Computed values

We ran HSEsol+SOC on Ti3W [Pm-3n] and found that its volume per atom is 16.1 Å^3/atom.

When HfNi2Si2 [I4/mmm] (keeping the TiNi2Si2 lattice) is calculated with DFT (PBEsol), the lowest Γ-point phonon frequency excluding acoustic modes (imaginary reported as negative) is 150.3 cm⁻¹.

We ran r2SCAN+D3(BJ) on CdI2-type SnSe2 ([1-100] axis strained uniaxially by +1.5%) and found that its volume per atom is 26.5 Å^3/atom. Experimentally, unstrained SnSe2 (P-3m1) has a volume of 25.74 Å³/atom (diffraction).

We ran optB88-vdW on LaRhGe3 [I4mm] and found that its volume per atom is 20.9 Å^3/atom.

We ran DFT (PBEsol) on Hf4Te3Se [C2] and found that its E_f is -0.82 eV/atom.

We ran DFT (PBEsol) on InAl2NAs2 [Cm] (at 4 GPa) and found that its lowest Γ-point phonon frequency excluding acoustic modes (imaginary reported as negative) is 55.12 cm⁻¹.

When In3NAs2 [P3m1] (-1% (10-10) biaxial strain) is calculated with optB88-vdW, the density of states within about 0.2 eV of the Fermi energy is 0.124 states/eV per atom.

We ran vdW-DF3-opt1 on VCoGe [P63/mmc] (-1.6% (0001) biaxial strain) and found that its computed band gap Eg is 0.00 eV.

We ran DFT (PBEsol) on ZnIn2SiO6 [R3] (remark: without LO-TO splitting) and found that its maximum zone-center phonon frequency (no LO-TO splitting) is 687 cm⁻¹.

We ran r2SCAN+SOC on YPtP [P-6m2] and found that its density of states within about 0.2 eV of the Fermi energy is 0.362 states/eV per atom and its average electron speed at the Fermi level is 5.567 10⁵ m/s.

We ran HSE06+D3(BJ) on 3R-MoSSe [R3m] (at 4 GPa) and found that its volume per atom is 16.7 Å^3/atom.

When YAuGe [P63mc] is calculated with r2SCAN meta-GGA (remark: without LO-TO splitting), the maximum zone-center phonon frequency (no LO-TO splitting) is 199 cm⁻¹.